When Mn3Pt3Ni2 (P4mm) (keeping the Mn3Co3Ni2 lattice) is calculated with PW91, the density of states N(E) averaged over approximately EF ± 0.2 eV is 0.902 states/eV per atom.
When Rb4TiPtBr12 (P-3m1) is calculated with PBEsol, the atomic volume is 32.1 Å^3/atom.
When HfSi6C4Ge3 (R3m) is calculated with GFN1-xTB (tight binding), the calculated E_gap is 0.00 eV.
We ran mBJ+SOC on RbMg2AsS (I-4m2) and found that its electron effective mass m* is 0.27 m0.
We ran r2SCAN+D3(BJ) on InPS2Te2 (C2) (-3% biaxial strain in the (001) plane) and found that its harmonic mean of the directional hole effective masses is 0.324 m0.
We ran PBEsol on Au3In (Cmmm) and found that its atomic volume is 18.5 Å^3/atom. When Au3In (Pmmn) is measured, the volume is 17.98 Å³/atom (diffraction).
When rocksalt CrN is calculated with HSE06 (remark: not the ground state), the maximum site-projected spin moment is 2.516 Bohr magnetons. As measured, it has an ordered moment of 2.4 μB (for Cr, in the orthorhombic phase below the Néel point, by neutron diffraction).
We ran LDA on alpha-quartz SiO2 (3 GPa) and found that its calculated min. direct gap is 6.199 eV. Experiment gives SiO2 (P42/mnm) at ambient pressure an optical gap of 8.75 eV (single crystal, 290 K, optical absorption threshold).
When NdZnSbO (P4/nmm) ((001) in-plane biaxial strain of +0.75%) is calculated with LDA, the lattice strain perpendicular to the (001) planes is -0.858 %.
We ran vdW-DF-cx on Ti3InN (Pm-3m) (uniaxially strained by +2.25% along [110], zero transverse strain) (remark: without LO-TO splitting) and found that its maximum zone-center phonon frequency (no LO-TO splitting) is 576 cm^-1.
We ran RPBE on HfN (P63/mmc) and found that its longitudinal wave velocity of the polycrystalline aggregate is 5.592 km/s, its S-wave velocity of the polycrystalline material is 3.123 km/s and its elastic Debye temperature θD is 446.7 K. Experimentally, HfN (B1, Fm-3m) has a Debye temperature of 421 K (calorimetric, computed per mole of metal atoms, not per mole of all atoms, low-temperature specific heat).
We ran PBE on anatase HfO2 (remark: doubtful: it includes the strain energy of another functional's geometry) and found that its formation energy per atom is -3.64 eV/atom. When HfO2 (monoclinic, P21/c) is measured, the formation enthalpy is -1144.7 kJ/mol (298 K).
We ran PBEsol on cuprite-type Ag2O ((110) in-plane biaxial strain of +1.6%) (remark: without LO-TO splitting) and found that its maximum zone-center phonon frequency (no LO-TO splitting) is 571 cm^-1. Experimentally, unstrained Ag2O (Pn-3m) has a highest zone-centre phonon of 540 cm⁻¹ (powder, 300 K, far-infrared absorption).
When La2O2Se (P-3m1) ((0001) in-plane biaxial strain of -1%) is calculated with HSE06@PBE, the calculated min. direct gap is 3.861 eV.
When Zr7C3N4 (C2/m) is calculated with MACE-MPA-0 (machine-learned potential) (remark: without LO-TO splitting), the maximum zone-center phonon frequency (no LO-TO splitting) is 570 cm^-1.
When MnAu2 (I4/mmm) (10 GPa) is calculated with PBEsol, the density of states N(E) averaged over approximately EF ± 0.2 eV is 0.305 states/eV per atom, the Fermi-surface average of vF is 8.130 10⁵ m/s, the DOS spin polarization near EF is 0.88 % and the maximum site-projected spin moment is 3.798 Bohr magnetons. Experimentally, MnAu2 (I4/mmm) at ambient pressure has an ordered moment of 3.5 μB (for Mn).